Computed values

When monoclinic RbCdInI4Br2 (No. 5) (-1.5% equibiaxial strain in (001)) is calculated with HSE06, the mean atomic volume is 42.8 Å3/atom. We ran PBEsol on Mo3Si4C7 (R3m) (at 2.5 GPa) and found that its mean atomic volume is 11.1 Å3/atom. We ran HSE06 on tetragonal Ba2PdHg3Ga4 (No. 115) and found that its mean atomic volume is 24.6 Å3/atom. We ran rev-vdW-DF2 on tetragonal OCl2 (No. 141) (under 1 GPa) and found that its mean atomic volume is 19.4 Å3/atom. When Ruddlesden-Popper Ba2ZrO4 (No. 139) is calculated with HSE06, the mean atomic volume is 16.8 Å3/atom. In the lab, Ba2ZrO4 (I4/mmm) shows a volume of 17.16 Å³/atom (diffraction). We ran vdW-DF2 on tetragonal Sc4IrCu3 (No. 123) and found that its mean atomic volume is 18.2 Å3/atom. When orthorhombic Zr3NiGe2Si2 (No. 25) is calculated with BEEF-vdW, the mean atomic volume is 17.4 Å3/atom. We ran r2SCAN on Mg2Al (C2/c) and found that its mean atomic volume is 20.0 Å3/atom. When orthorhombic Ce2RhCuGe4 (No. 38) is calculated with SevenNet-0 (machine-learned potential), the mean atomic volume is 19.7 Å3/atom. When orthorhombic RuRh (No. 51) is calculated with BEEF-vdW, the mean atomic volume is 14.1 Å3/atom. We ran r2SCAN on orthorhombic Ni2AgCu6Sn3 (No. 44) and found that its mean atomic volume is 14.2 Å3/atom. When rhombohedral Sc2TlSe (No. 160) is calculated with PBEsol, the mean atomic volume is 22.0 Å3/atom. When hexagonal iron monoboride (No. 187) is calculated with LDA, the mean atomic volume is 7.8 Å3/atom. Measurements on FeB (Pnma) find a volume of 8.23 Å³/atom (300 K, diffraction). We ran r2SCAN on WTa5Ag2 (P-4m2) and found that its mean atomic volume is 17.4 Å3/atom. We ran PET-OMat-S (machine-learned potential) on orthorhombic Sb2GaP2As (No. 44) and found that its mean atomic volume is 27.3 Å3/atom. When orthorhombic MgGe6 (No. 63) is calculated with PET-OMat-S (machine-learned potential), the mean atomic volume is 23.0 Å3/atom. When tetragonal TaNbPd (No. 129) (-4.5% equibiaxial strain in (001)) is calculated with PBEsol, the mean atomic volume is 16.0 Å3/atom. We ran MACE-MPA-0 (machine-learned potential) on Bi2S3 (Pccn) (+0.8% biaxial strain in the (001) plane) and found that its mean atomic volume is 30.1 Å3/atom. When unstrained Bi2S3 (Pnma) is measured, the volume is 25.11 Å³/atom (diffraction). We ran AM05 on monoclinic Fe2Pt3Pd2 (No. 12) (all spins aligned parallel) and found that its mean atomic volume is 13.9 Å3/atom. When hexagonal BaRu3Cu2 (No. 191) is calculated with LDA, the mean atomic volume is 16.3 Å3/atom. We ran r2SCAN on Y3PdNiCuGa3 (P-6) and found that its mean atomic volume is 18.6 Å3/atom. We ran mBEEF on hexagonal zirconium(II) oxide and found that its mean atomic volume is 12.8 Å3/atom. In the lab, ZrO (Fm-3m) shows a volume of 12.33 Å³/atom (diffraction). We ran MACE-MPA-0 (machine-learned potential) on MnFe3PtNi3 (Cm) (remark: not the ground state) and found that its mean atomic volume is 12.2 Å3/atom. When tetragonal Mn2FeZnC (No. 123) is calculated with PBEsol, the mean atomic volume is 10.8 Å3/atom.